Computed values

With PBEsol, we obtain for ordered Ba₀.₅Sr₀.₅F₂ [P4/nmm] an enthalpy of formation of -3.89 eV per atom.
Experiment gives MgO (Fm-3m) a formation enthalpy of -601.7 kJ/mol (298 K, Kubaschewski thermochemical tables). With r²SCAN, we obtain for rock-salt magnesia an enthalpy of formation of -3.04 eV per atom.
Calculations on HfSnS₄ [Imma] with PBEsol (remark: doubtful: it includes the strain energy of another functional's geometry) yield an enthalpy of formation of -0.96 eV per atom.
Calculations on ordered Al₀.₇₅Ga₀.₂₅As [P4̄3m] with PET-OMAD-S+D3(BJ) (machine-learned potential) yield an enthalpy of formation of -0.33 eV per atom.
Calculations on a free-standing 2D crystal of SnBiSbTe₄ [R3m] (1L nanosheet) with PBE+rVV10L yield an enthalpy of formation of -0.18 eV per atom.
Calculations on RuIr₃Si₈ [Cmmm] with PBEsol yield an enthalpy of formation of -0.50 eV per atom.
Calculations on tetragonal iron monotelluride [P4/nmm] with MACE-MPA-0 (machine-learned potential) (remark: doubtful: it includes the strain energy of another functional's geometry) yield an enthalpy of formation of -0.04 eV per atom.
Calculations on Co₂NiRuSi₈ [I4/mmm] with LDA yield an enthalpy of formation of -0.52 eV per atom.
With PET-MAD-S 1.6+D3(BJ) (machine-learned potential), we obtain for SnPtS₄ [P2/m] an enthalpy of formation of -0.57 eV per atom.
Calculations on a free-standing 2D crystal of ordered Sn₀.₇₅Ge₀.₂₅SSe [P3m1] (1L nanosheet) with vdW-DF-C09 (remark: doubtful: it includes the strain energy of another functional's geometry) yield an enthalpy of formation of -0.32 eV per atom.
Calculations on ordered In₀.₇₅Al₀.₂₅P₀.₇₅As₀.₂₅ [Aem2] with PBEsol yield an enthalpy of formation of -0.29 eV per atom.
As measured, MgSiO3 (orthoenstatite, Pbca) has a formation enthalpy of -1546.3 kJ/mol (298 K, calorimetry). With WC, we obtain for MgSiO3 [C2/m] an enthalpy of formation of -2.71 eV per atom.